First-principles data

crystal & space group & system & lab value & method & remark & result \\
\hline
(110) RuCuAl surface & #216 & 9.9 Å thick layer & - & MS2 & - & calculated band gap 0.0 eV \\
(110) magnesium oxide surface & #216 & 9.8 Å thick layer & bulk MgO (Fm-3m): band gap 7.8 eV & HSE06@PBE & - & calculated smallest direct gap 4.618 eV \\
Sn2SSe & R-3m & (11-20) surface, 4.1 Å film & - & HSE06 & - & calculated band gap 1.8 eV \\
TiSnS4 & P2/m & sheet, 2 layers & - & PBE+D3(BJ) & doubtful & work function 6.4 eV \\